Calculated properties

[GGA-PBEsol] Ti6InPb (space group #200): Poisson's ratio (Hill) = 0.333, isotropic aggregate VP = 4.976 km/s, shear sound speed (polycrystalline) = 2.492 km/s, θD from elastic constants = 319.9 K
[r²SCAN] Hf3Ga (space group Pm-3n): Poisson's ratio (Hill) = 0.255, isotropic aggregate VP = 4.083 km/s, shear sound speed (polycrystalline) = 2.341 km/s, θD from elastic constants = 285.5 K
[GGA-PBEsol] Cd4LaY (space group #216): Poisson's ratio (Hill) = 0.291, isotropic aggregate VP = 3.661 km/s, shear sound speed (polycrystalline) = 1.988 km/s, θD from elastic constants = 228.9 K
[HSE06] Ti6AgIn (space group #200): Poisson's ratio (Hill) = 0.243, isotropic aggregate VP = 6.119 km/s, shear sound speed (polycrystalline) = 3.565 km/s, θD from elastic constants = 455.3 K
[GGA-PBEsol] cubic Ca3PCl3: Poisson's ratio (Hill) = 0.230, isotropic aggregate VP = 5.852 km/s, shear sound speed (polycrystalline) = 3.466 km/s, θD from elastic constants = 388.6 K
[BEEF-vdW] RbK2P (space group Fm-3m): Poisson's ratio (Hill) = 0.288, isotropic aggregate VP = 3.159 km/s, shear sound speed (polycrystalline) = 1.724 km/s, θD from elastic constants = 175.7 K
[LDA] CdO (space group #223): Poisson's ratio (Hill) = 0.436, isotropic aggregate VP = 4.480 km/s, shear sound speed (polycrystalline) = 1.505 km/s, θD from elastic constants = 190.2 K [measured: CdO (NaCl structure, Fm-3m): Debye temperature = 255 K (diffraction, divalent-ion scattering factors, X-ray Debye-Waller factors)]
[r²SCAN] Nb3Ir (space group Pm-3n): Poisson's ratio (Hill) = 0.296, isotropic aggregate VP = 5.777 km/s, shear sound speed (polycrystalline) = 3.109 km/s, θD from elastic constants = 401.6 K [measured: Debye temperature = 409 K (A15)]
[GGA-PBEsol] La2IrPd (space group #38): Poisson's ratio (Hill) = 0.381, isotropic aggregate VP = 3.459 km/s, shear sound speed (polycrystalline) = 1.514 km/s, θD from elastic constants = 177.5 K
[GGA-PBEsol] Nb3Au (space group #223): Poisson's ratio (Hill) = 0.346, isotropic aggregate VP = 5.071 km/s, shear sound speed (polycrystalline) = 2.462 km/s, θD from elastic constants = 318.6 K [measured: Debye temperature = 253 K (by calorimetry)]
[GGA-PBEsol] MoAgNi2 (space group #139): Poisson's ratio (Hill) = 0.391
[GGA-PBEsol] antifluorite Na2Se: Poisson's ratio (Hill) = 0.251, isotropic aggregate VP = 4.145 km/s, shear sound speed (polycrystalline) = 2.389 km/s, θD from elastic constants = 267.4 K
[LDA] SnCoGe (space group F-43m): Poisson's ratio (Hill) = 0.367, isotropic aggregate VP = 4.636 km/s, shear sound speed (polycrystalline) = 2.122 km/s, θD from elastic constants = 280.4 K
[HSE06] Sr3YO (space group #221): Poisson's ratio (Hill) = 0.324
[GGA-PBEsol] TiNbCN (space group #25): Poisson's ratio (Hill) = 0.302, isotropic aggregate VP = 8.128 km/s, shear sound speed (polycrystalline) = 4.326 km/s, θD from elastic constants = 656.6 K [measured: TiNbCN (alloy, Fm-3m): Poisson's ratio = 0.22 (sound velocity)]
[r²SCAN] NaCl-type LaSe: Poisson's ratio (Hill) = 0.294, isotropic aggregate VP = 4.342 km/s, shear sound speed (polycrystalline) = 2.345 km/s, θD from elastic constants = 255.3 K [measured: Debye temperature = 231 K (calorimetric, low-temperature specific heat)]